Computed values

* EuMg2Bi2 in P-3m1, No. 164: HSE06 calculated energy band gap 1.0 eV; vs experiment: band gap 0.3 eV (powder, thermal gap from Arrhenius fit of intrinsic resistivity)
* MgBe2As2 in P-3m1, No. 164: HSE06 calculated energy band gap 1.0 eV
* NaTaB2O6 in P21: HSE06 calculated energy band gap 5.4 eV
* In2Te2Se in Imm2, No. 44: HSE06 calculated energy band gap 1.5 eV
* Na3SnIrO5 in C2/m, No. 12: r²SCAN calculated energy band gap 1.4 eV
* KBrF6 in R-3m, No. 166: HSE06 calculated energy band gap 5.0 eV
* Heusler LuCu2In in Fm-3m, No. 225: r²SCAN calculated energy band gap 0.0 eV
* ZrFe4Zn4Al4 in I4/mmm, No. 139: r²SCAN calculated energy band gap 0.0 eV
* Ni2BeSi in Fm-3m: PBE calculated energy band gap 0.0 eV
* β-PbO in Pbcm: HSE06 calculated energy band gap 3.1 eV; vs experiment: band gap 2.7 eV (orthorhombic, indirect)
* trigonal YOF: an optimally tuned hybrid with spin-orbit coupling calculated energy band gap 7.8 eV; vs experiment: band gap 7.2 eV (powder)
* Ba4InNbO8 in Cmmm, No. 65: DD-r2SCANH with spin-orbit coupling calculated energy band gap 5.5 eV